We ran LDA on ordered Hf₀.₂₅Ti₀.₅Zr₀.₂₅S₂ (P2/m) and found that its average volume per atom is 19.1 Å^3/atom.
We ran r2SCAN on a Ge-on-Ga substitution in GaInN₃Sc (P3m1) (1 in 4) (remark: doubtful: it includes the strain energy of another functional's geometry) and found that its substitutional energy is 1.66 eV.
When germania (GeO₂) (P6₃/mmc) is calculated with PBE, the average volume per atom is 21.4 Å^3/atom. Experiment gives GeO2 (P42/mnm) a volume of 9.22 Å³/atom (diffraction).
We ran PET-OMat-S (machine-learned potential) on Fe4B3 (C2/c) (remark: without LO-TO splitting) and found that its highest Γ-point phonon frequency is 745 cm⁻¹.
We ran PBE on the (100) surface plane of vanadium disulfide (VS₂) (P4₂/mnm) (14.2 Å film) and found that its density of states within about 0.2 eV of the Fermi energy is 0.810 states/eV per atom.
We ran PBE+D3 on Al₃AsP₂ (Imm2) (remark: doubtful: it includes the strain energy of another functional's geometry) and found that its formation energy is -0.58 eV/atom.
When FeHgPt₂(110) surface (P4/mmm) (4.1 Å film) is calculated with LDA, the magnetic moment per atom is 0.98 μB/atom.
When a 2D form of S₃Se₃Sn₂Ti (R3) (1 layer) is calculated with SevenNet-0+D3(BJ) (machine-learned potential), the cleaving energy is 0.38 J m⁻².
When the (100) surface of CoPtSi2 (Pmn21) (8.6 Å film) is calculated with PW91 (remark: doubtful: it includes the strain energy of another functional's geometry), the surface energy σ is 2.07 J m⁻².
We ran r2SCAN on CuPt-ordered InAs₀.₅Sb₀.₅(112̄0) surface (4.5 Å film) and found that its theoretical minimum vertical band gap is 1.795 eV. Measurements on InAs0.5Sb0.5 (alloy, zinc blende, F-43m) find a band gap of 0.11 eV (film, 5 K, magneto-infrared transmission).
When 3C-aluminum nitride(110) surface (6.2 Å film) is calculated with PBEsol, the theoretical minimum vertical band gap is 2.703 eV. In experiments on AlN (F-43m), the smallest direct gap is 5.93 eV (film, spectroscopic ellipsometry).
When a Fe-on-Zn substitution in ordered Mg₀.₅Cd₀.₂₅Zn₀.₂₅O (Pm) (under -1% of biaxial strain in the (001) plane (on the ordered crystal's own axes), 1 in 4) is calculated with r2SCAN (remark: doubtful: the moment doesn't fit the electron count, so bands are partly filled on this k-mesh), the total magnetic moment per cell is 4.303 μB and the maximum local spin moment is 3.770 μB.
We ran r2SCAN on alpha-cristobalite silica(100) surface (P4₃2₁2) (12.6 Å film) and found that its valence band maximum below the vacuum level is 7.02 eV. When SiO2 (amorphous) is measured, the ionisation energy is 9.4 eV.
We ran LDA on S₂Se₄Sn₃ (Cm) and found that its hole effective mass m_h* harmonically averaged over directions is 1.080 m₀.
We ran LAK on a neutral vacancy on the Ir sublattice in InIrLi₂ (F4̄3m) (32-atom cell) and found that its density of states within about 0.4 eV of the Fermi energy is 0.318 states/eV per atom.
When fcc palladium(110) surface (12.3 Å film) is calculated with PBEsol, the ⟨d_NN⟩ is 2.693 Å, the height difference between the highest and lowest nuclei in the film is 10.80 Å and the shortest interatomic distance is 2.670 Å.
When wurtzite zinc oxide(101̄0) surface (P6₃mc) (11.4 Å film) is calculated with PBE0@PBE, the valence band maximum below the vacuum level is 7.77 eV. In experiments on the (10-10) surface of ZnO (P63mc), the ionisation energy is 7.82 eV ((10-10) face).
We ran PBE0@PBE on Hg substituting for Cd in CdS (I-4m2) (under +2% of biaxial strain in the (001) plane, 1 in 16) and found that its theoretical widest DOS gap near the Fermi level E_F is 2.374 eV and its theoretical HOMO-LUMO gap is 2.374 eV. Experimentally, undoped CdS (P63mc) has a band gap of 2.42 eV (bulk).
When a (010)-cut slab of titanium monosilicide (TiSi) (about 9 Å thick, with Cu for the outermost Si) is calculated with PBE, the ⟨d_NN⟩ is 2.469 Å, the height difference Δz between the highest and lowest atoms is 7.526 Å and the substituent–host nearest-neighbor distance in the film is 2.417 Å.
We ran PBE on MgCd2O3 (P3m1) and found that its theoretical band gap is 0.29 eV.
When ordered Sn₀.₁₂₅Si₀.₈₇₅C (Cm) is calculated with r2SCAN, the formation energy is -0.16 eV/atom.
When gamma titanium aluminide(110) surface (12.0 Å film) is calculated with r2SCAN, the surface energy σ is 1.78 J m⁻².
When Ag₂GeS₃ (Cmc2₁) is calculated with LAK, the theoretical band gap is 1.16 eV. As measured, it has a band gap of 2.04 eV (powder, UV-vis diffuse reflectance).
We ran LDA on a 2D form of SbSe₄V (P2/m) (1 layer) (remark: doubtful: the cell's symmetry or starting geometry may have kept it from a lower structure) and found that its magnetic moment per atom is 0.03 μB/atom.